alpha-strontium monoaluminate / HSEsol / computed bandgap 5.94 eV [measured: optical gap = 6.5 eV (onset of fundamental absorption in VUV spectra)]
cubic diamond (carbon), at the r2SCAN geometry / HSE06 (remark: on the structure from r²SCAN) / optical permittivity ε_opt 5.59 [measured: electronic permittivity = 5.7 (diamond, square of refractive index)]
rock-salt rubidium iodide (space group Fm-3m) / r²SCAN+D4 (remark: without LO-TO splitting) / highest optical phonon frequency at Γ 78 cm-1 [measured: RbI (Fm-3m): highest zone-centre phonon = 76 cm⁻¹ (film, far-infrared transmission)]
TiOCl (space group Pmmn) / r²SCAN+rVV10 / unit-cell edge length a 3.357 angstrom / b-axis length 3.762 angstrom / lattice parameter c 8.010 angstrom [measured: a = 3.38 Å (single crystal, X-ray diffraction, on the paper's own axes)]
copper(II) metaborate (CuB2O4) (space group I-42d) / PBE+D3 / volume 9.0 A^3/atom [measured: volume = 8.82 Å³/atom (diffraction)]
filled skutterudite CeFe4P12 (space group Im-3), on the r2SCAN structure / r²SCANh / computed Eg^dir 1.20 eV [measured: band gap = 0.13 eV (filled skutterudite, single crystal, fit to activated behaviour)]
sillenite bismuth silicon oxide / revPBE / stiffness matrix element C33 81.7 GPa / stiffness matrix element C44 7.9 GPa / stiffness matrix element C66 7.9 GPa [measured: C44 = 24.7 GPa]
CdBiO2Cl (space group P2_1/m), at the r2SCAN+rVV10 geometry / HSE06 with spin-orbit coupling / computed bandgap 4.06 eV
thallium tetrathiophosphate (Tl3PS4) (space group Pnma) / B3LYP (remark: it relaxed far from the starting structure) / E_form -0.54 eV atom⁻¹
γ(H)-MoBi2O6 / PBE+D3 (remark: D3 may have made this false) / unit-cell edge length a 17.286 angstrom / b-axis length 22.579 angstrom / lattice parameter c 5.576 angstrom / crystallographic angle β 90.32 deg
perovskite BaZrS3 (space group Pnma) / BEEF-vdW / E_form -1.91 eV atom⁻¹
orthorhombic Sb2Se3 (space group Pnma) / B3LYP / computed Eg^dir 2.00 eV [measured: smallest direct gap = 1.22 eV]